Calculations on HfSiSe [P4/nmm] with r2SCAN yield a volume of 19.2 Å³/atom. Experimentally, HfSiSe (P4/nmm) has a volume of 18.27 Å³/atom (diffraction).

With r²SCAN+rVV10, we obtain for ThSe$_{2}$ (thorium diselenide) [P$\bar{3}$m1, No. 164] a volume of 33.3 Å³/atom. As measured, ThSe2 (Pnma) has a volume of 25.41 Å³/atom (diffraction).

Calculations on Ti$_{4}$Pt$_{2}$C$_{3}$ [P$\bar{3}$m1, No. 164] with r2SCAN yield a volume of 12.1 Å³/atom.

With r2SCAN, we obtain for Ti2Co9Al [P4/mmm] a volume of 11.5 Å³/atom.

With r2SCAN, we obtain for Ba$_{2}$LaC$_{10}$O$_{3}$ [P2$_{1}$/c, No. 14] a volume of 14.3 Å³/atom.

With r2SCAN, we obtain for Pt6InGa5 [Pmmn] a volume of 17.4 Å³/atom.

Calculations on AlW$_{2}$O$_{6}$ [P4$_{2}$/mnm, No. 136] with r2SCAN yield a volume of 10.3 Å³/atom.

Calculations on GaVSiO$_{5}$ [Pnma, No. 62] with r2SCAN yield a volume of 11.5 Å³/atom.

With HSEsol, we obtain for Pb$_{31}$TeSe$_{32}$ [C2/m, No. 12] a volume of 28.4 Å³/atom.

Calculations on orthorhombic CsTa2WTeSe3S2 [Amm2, no. 38] with r2SCAN yield a volume of 28.2 Å³/atom.

Calculations on MnNi$_{12}$Ge$_{2}$Si$_{10}$ [Pmmm, No. 47] with r2SCAN yield a volume of 12.3 Å³/atom.

Calculations on CrTa6O16 [Pm] with r2SCAN yield a volume of 11.8 Å³/atom.

With r2SCAN, we obtain for Y$_{3}$RhSn$_{2}$ [Pnma, No. 62] a volume of 26.1 Å³/atom.

Calculations on TiV$_{2}$O$_{7}$ [Pa$\bar{3}$, No. 205] with r2SCAN yield a volume of 15.7 Å³/atom.

With r²SCAN+rVV10, we obtain for Sc$_{2}$IrTe$_{6}$ [P$\bar{3}$m1, No. 164] a volume of 28.0 Å³/atom.

With r2SCAN, we obtain for TaNi$_{2}$Te$_{2}$ [Pnma, No. 62] a volume of 20.8 Å³/atom. In the lab, TaNi2Te2 (Pnma) shows a volume of 19.68 Å³/atom (diffraction).